Simulation summary

At the MS-PBEl level, YLiO2 (space group P63/mmc) shows an average volume per atom of 15.2 A^3/atom. When YLiO2 (P21/c) is measured, the volume is 12.87 Å³/atom (diffraction). At the r²SCAN level, CsRbMg3SiAs4 (space group P2) shows an average volume per atom of 27.9 A^3/atom. According to GGA-PBEsol, Ta3Ru4Cu (space group Pmmm) (+1.5% uniaxial strain along [001]) has an average volume per atom of 14.9 A^3/atom. According to r²SCAN, monoclinic ordered Sn0.25Si0.75 (space group Cm, No. 8) (under biaxial strain of +1.5% in the (001) plane) has an average volume per atom of 23.9 A^3/atom. At the PET-OMAD-S+D3(BJ) (machine-learned potential) level, 1T-HfSe2 (space group P-3m1) (-1.6% uniaxial strain along [11-20]) shows an average volume per atom of 22.3 A^3/atom. At the PET-OMat-S (machine-learned potential) level, monoclinic ordered Mg0.25Cd0.5Hg0.25Te (space group Pm, No. 6) shows an average volume per atom of 36.0 A^3/atom. According to r2SCAN+SOC, Sc3Hf2AlRh6 (space group Immm) (-1.2% biaxial strain in the (010) plane) has an average volume per atom of 16.2 A^3/atom. According to r²SCAN, tetragonal In4SrY (space group I-4m2, No. 119) has an average volume per atom of 29.6 A^3/atom. At the SevenNet-0 (machine-learned potential) level, orthorhombic CaGa2In (space group Cmcm, No. 63) shows an average volume per atom of 23.0 A^3/atom. According to HSE12, In5As3S3 (space group Pmm2) has an average volume per atom of 28.6 A^3/atom. At the SevenNet-l3i5 (machine-learned potential) level, tetragonal AlGa2Zr (space group P4/mmm, No. 123) shows an average volume per atom of 17.3 A^3/atom. According to GFN1-xTB (tight binding), germanium has an average volume per atom of 24.4 A^3/atom. In the lab, it shows a volume of 22.63 Å³/atom (diffraction). According to HSE, NaSrCdBi (space group F-43m) has an average volume per atom of 31.3 A^3/atom. At the HSE level, tetragonal lead diselenide (space group I4/mcm, No. 140) (1.5 GPa) shows an average volume per atom of 26.3 A^3/atom. At the HISS level, orthorhombic CTa2Zr (space group Cmmm, No. 65) (under biaxial strain of +2% in the (001) plane) shows an average volume per atom of 16.7 A^3/atom. At the HSEsol level, trigonal CsPbSb (space group P3m1, No. 156) shows an average volume per atom of 41.3 A^3/atom.